First-principles data

formula; symmetry; functional; remark; V/N [A^3/atom]; expt.
BVO (BiVO₄); #5; DFT-HSE06; -; 16.6; BiVO4 (Pbcn): volume 13.51 Å³/atom (diffraction)
D022 VPt3; I4/mmm; MEAM (force field); -; 14.5; volume 14.58 Å³/atom (diffraction)
V₃Mo; #63; r²SCAN+D3(BJ); -; 13.5; -
TiPd₂Sn; #139; r²SCAN+D3(BJ)-ATM; -; 16.3; -
PdPt₅B₄; #5; DFT-HSE06; -; 12.1; -
HgAlGa₃Sb₄Te; #6; DFT-PBEsol; -; 29.9; -
MgZn₃SSe₃; #156; DFT-HSE06; -; 23.1; -
BaCa; #129; DFT-PBEsol; -; 48.9; -
Li2UBr6; P-31c; rVV10; not the ground state; 28.5; -
Pd₃Ni₃Ag₂AuIn₆; #146; DFT-r2SCAN; -; 18.0; -
Ta₂Nb₂CN; #156; DFT-r2SCAN; -; 13.7; -
BaRhGe₃; #107; DFT-PBEsol; -; 20.6; -